Simulation summary

crystal; space group; system; method; result; measured
CsKPdC2; #156; -; sX-LDA; "theoretical lowest direct band-gap energy E_dir 2.724 eV; m_h* (harmonic average over directions) 3.817 m_e"; -
Sr2CuInO3Se; #129; same cell size and shape as Sr2CuInO3S; GW (G₀W₀@r²SCAN); theoretical lowest direct band-gap energy E_dir 1.738 eV; unstrained Sr2CuInO3Se (P4/nmm): band gap = 1.88 eV (powder, diffuse reflectance)